Simulation summary

At the DFT-r2SCAN level, RhZr (Cmcm) shows a mean atomic volume of 18.1 A^3/atom. In experiments on RhZr (Pm-3m), the volume is 17.24 Å³/atom (diffraction). According to r2SCAN+rVV10, RuTaTiW (P4mm) has a mean atomic volume of 15.6 A^3/atom. According to DFT-r2SCAN, NiRhVZn (P4mm) has a mean atomic volume of 12.6 A^3/atom. At the PBEsol+D3(BJ) level, Cd3Mg3SSe5 (Cm) shows a mean atomic volume of 26.1 A^3/atom. At the DFT-HSE06 level, Nb2Pt (C2/m) shows a mean atomic volume of 16.7 A^3/atom. According to optPBE-vdW, AgAuGa4Pt2 (Pm) has a mean atomic volume of 17.6 A^3/atom. At the DFT-PBEsol level, BrTe2ThTl (P21/m) shows a mean atomic volume of 38.1 A^3/atom. According to PET-OMAD-S+D3(BJ) (machine-learned potential), Rb2ScSbTe4 (P2/m) has a mean atomic volume of 32.8 A^3/atom. At the DFT-r2SCAN level, 4H-CGe shows a mean atomic volume of 11.9 A^3/atom. At the DFT-HSE06 level, ordered Cd0.8Zn0.2S0.8Se0.2 (Imm2) shows a mean atomic volume of 24.9 A^3/atom. According to BEEF-vdW, BeTe2Zn (Cm) has a mean atomic volume of 26.5 A^3/atom. At the DFT-PBEsol level, Co3Pd (P63/mmc) shows a mean atomic volume of 11.6 A^3/atom. According to MACE-MPA-0 (machine-learned potential), N4O2ScTa2Y (Cm) has a mean atomic volume of 12.3 A^3/atom. According to PET-OMat-S (machine-learned potential), ordered HgS0.25Se0.25Te0.5 (P-4m2) has a mean atomic volume of 32.8 A^3/atom. At the MACE-MPA-0 (machine-learned potential) level, Zr2BN (Cmcm) shows a mean atomic volume of 13.0 A^3/atom. At the DFT-HSE06 level, Ag3As2Rb3 (R-3m) shows a mean atomic volume of 31.0 A^3/atom. According to DFT-r2SCAN, AsNSr2Zn (P21/m) has a mean atomic volume of 22.7 A^3/atom. At the DFT-HSE06 level, AgCd2AlSe4 (I-42m) shows a mean atomic volume of 26.9 A^3/atom. At the DFT-HSE06 level, Ba2Ge4InPbPt2 (P4mm) shows a mean atomic volume of 23.8 A^3/atom. According to DFT-HSE06, Sr3Ca3Sn10 (C2) has a mean atomic volume of 30.2 A^3/atom. According to r2SCAN0, MgHgPbSiP4 (I-4) has a mean atomic volume of 23.2 A^3/atom. At the PET-OMat-S+D3(BJ) (machine-learned potential) level, SbAs3Se6 (Pmc21) shows a mean atomic volume of 24.5 A^3/atom. At the DFT-PBEsol level, AgBa2CuLa2O8 (Amm2) (remark: doubtful: it relaxed to a cell whose proportions differ from the given one's by over 8%) shows a mean atomic volume of 14.4 A^3/atom. According to DFT-r2SCAN, AgIn2Sn2 (I4mm) has a mean atomic volume of 24.6 A^3/atom.